Simulation summary

Hf2V2N3 (R3m) by LDA (remark: doubtful: it includes the strain energy of another functional's geometry) -> formation energy per atom -1.56 eV per atom
ordered Hf0.5Ti0.5Ge (Cmmm), +3% strain applied along the [010] axis by vdW-DF-C09 -> atomic volume 17.6 Å3/atom
SiS2-type beryllium chloride, biaxial ε∥ = -2%, (100) plane by LDA -> calculated energy band gap 6.31 eV
CsLa2CAs (P4mm), on the lattice of CsY2CAs by PBEsol -> mean distance to the closest neighbouring atom 2.727 angstrom, mean distance d_avg of the 2 nearest atoms from the La site 2.480 angstrom
CaCdZn6S8 (P-42m) by PBE0@PBE -> calculated energy band gap 3.73 eV
NbNF (Cmmm) by PBEsol -> atomic volume 12.4 Å3/atom
Ti3CN2 (P2_1/m), biaxial ε∥ = -3%, (001) plane by PBE -> maximum distance from Ti to its first-shell neighbors 2.126 angstrom, ε⊥ (normal to the (001) plane) 1.781 %
HgFeAl4S8 (F-43m) by PBEsol -> density of states within about 0.4 eV of the Fermi energy 0.202 states/eV per atom, DOS spin polarization near EF -97.84 %, largest single-site spin moment (m_max) 3.244 μ_B
Li2NbPO6 (R3) by HSE06@PBE -> calculated energy band gap 5.12 eV
magnesium oxide (MgO) (Fm-3m), biaxial ε∥ = +1%, (001) plane by r2SCAN -> atomic volume 9.4 Å3/atom [experimental value: unstrained MgO (Fm-3m): volume = 9.34 Å³/atom (diffraction)]
wurtzite aluminum nitride by WC -> calculated energy band gap 4.12 eV [experimental value: band gap = 6.0 eV (direct)]
CTiO4 (Pmn2_1) by PBE (remark: doubtful) -> mh* (harmonic average over directions) 1.080 m0
TlAlSe2 (I4/mcm), at the lattice parameters of TlGaSe2 by HSE06 -> calculated energy band gap 0.81 eV
W (P63/mmc) by PBEsol -> atomic volume 16.0 Å3/atom [experimental value: W (Im-3m): volume = 15.85 Å³/atom (diffraction)]
Zr2NbN3 (P-3m1), biaxial ε∥ = +1.2%, (11-20) plane by PBE -> density of states within about 0.2 eV of the Fermi energy 0.380 states/eV per atom, energy difference ΔE with respect to the unstrained lattice 4.893 meV atom⁻¹, average of the two in-plane principal stresses (tension taken as positive) 5.793 GPa
LuGa2AlO6 (Cm) by TPSS (remark: doubtful: it includes the strain energy of another functional's geometry) -> formation energy per atom -2.58 eV per atom